According to PBEsol+SOC, the (100) surface of TaCo4Al3 [I4/mmm] (4.1 Å film) has a magnetization M of 0.00 Bohr magnetons per atom.
At the HISS level, a (101̄0)-oriented IrCu₃ surface [P6₃/mmc, No. 194] (13.4 Å thick film) shows a calculated Eg of 0.00 eV.
According to HSE, Heusler TiPd₂Sn [Fm3̄m, No. 225] has a DOS near EF (about ±0.4 eV) of 0.428 states/eV per atom.
At the r2SCAN+D3(BJ)-ATM level, a neutral Ca vacancy (14-fold site) in Ca₉Sn₃O₂ [P3̄m1, No. 164] (28-atom host supercell) shows a net μ_spin per cell of 2 μB and a largest atomic spin magnetic moment of 0.042 μB.
At the r²SCAN level, Y₇Co₂Te₂ [Imm2, No. 44] shows a DOS near EF (about ±0.4 eV) of 0.854 states/eV per atom.
At the HISS level, a (100)-oriented WCrB surface [Immm, No. 71] (6.1 Å thick film) shows a work function φ of 4.16 eV.
At the GGA-PBEsol level, Sn replacing Sb in a sheet of Bi₂Sb₂Ga₂Te₉ (on 1 of 4 sublattice sites) shows a substitutional energy of -0.10 eV.
According to r2SCAN+rVV10, neutral antisite Mo on the S sublattice (site 2 of 3) in Mo₃VS₆Se₂ [P6̄m2, No. 187] (relative to the pure elements, supercell of 36 atoms) has an energy of formation of 5.08 eV.
According to HSE, a (010)-oriented Mg₅Rh₆Sn surface [Cmmm, No. 65] (6.6 Å thick film) (remark: doubtful: it includes the strain energy of another functional's geometry) has a surface energy of 1.75 J m⁻².
According to TM, the (100) surface of CaPtH4 [Immm] (11.6 Å film) has an IP of 5.38 eV.
At the r²SCAN level, Co2Ni7PtPd2 [I4mm] shows a magnetization M of 0.86 Bohr magnetons per atom.
At the HSE level, neutral antisite Au on the Se sublattice (next to 3 Au, 2 Ba and 1 Sc) in BaScAuSe₃ [P2₁/m, No. 11] (relative to the pure elements, supercell of 24 atoms) (remark: doubtful: it includes the strain energy of another functional's geometry) shows an energy of formation of 2.25 eV.
According to HSE, Pd₃InSn₂ [Cmcm, No. 63] has a calculated Eg of 0.00 eV.
At the r2SCAN+D3(BJ)-ATM level, a neutral Ta vacancy (site 3 of 3) in Hf₂Ta₃Mo₃C₈ [P1, No. 1] (relative to the pure elements, supercell of 32 atoms) shows an energy of formation of 4.29 eV.
According to GGA-PBEsol, a neutral Cr vacancy in Ta₃CrAl₂C₂ [P3m1, No. 156] (32-atom host supercell) has a DOS near EF (about ±0.4 eV) of 0.385 states/eV per atom.
According to SCAN+rVV10, Be replacing Bi (3-fold site) in pilsenite (Bi₄Te₃) (on 1 of 16 sublattice sites) (remark: doubtful: it includes the strain energy of another functional's geometry) has a substitutional energy of 1.86 eV.
According to GGA-PBEsol, Pt substituting for Ag in La2AgCu3Al4 [P-4m2] (1 in 4) has a substitutional energy of -1.74 eV.
At the r²SCAN level, a (001)-oriented TaMo₃ surface [P4/nmm, No. 129] (12.7 Å thick film) shows a surface energy of 4.03 J m⁻².
At the GGA-PBEsol level, Sc₂IrCuAl₄ [Pm, No. 6] shows a cell volume per atom of 16.5 Å³/atom.
According to OFR2, a (112̄0)-oriented SrNi₂Ge surface [R3̄m, No. 166] (8.2 Å thick film) (remark: doubtful: it includes the strain energy of another functional's geometry) has a surface energy of 1.26 J m⁻².
According to HSE, Ga replacing Ag in orthorhombic silver aluminate (12.5% Ga substitution) has a calculated largest energy gap near the Fermi level of 1.827 eV and a calculated highest occupied to lowest unoccupied eigenvalue gap of 1.827 eV. As measured, AgAlO2 (Pna21) has an optical gap of 2.95 eV (at an unstated temperature, on a powder).
According to HSE, Sn replacing As (9-fold site) in SrRh₆As₄ [P6̄m2, No. 187] (on 1 of 12 sublattice sites) has a DOS near EF (about ±0.4 eV) of 0.360 states/eV per atom.
At the MS1 level, a (010)-oriented SrHOBr surface [C2/m, No. 12] (4.2 Å thick film) shows a CBM depth below vacuum of 1.37 eV.
At the HSE level, a (110) film of CaYPt2 (about 10 Å thick (on the ordered crystal's own axes)) shows a work function φ of 3.13 eV.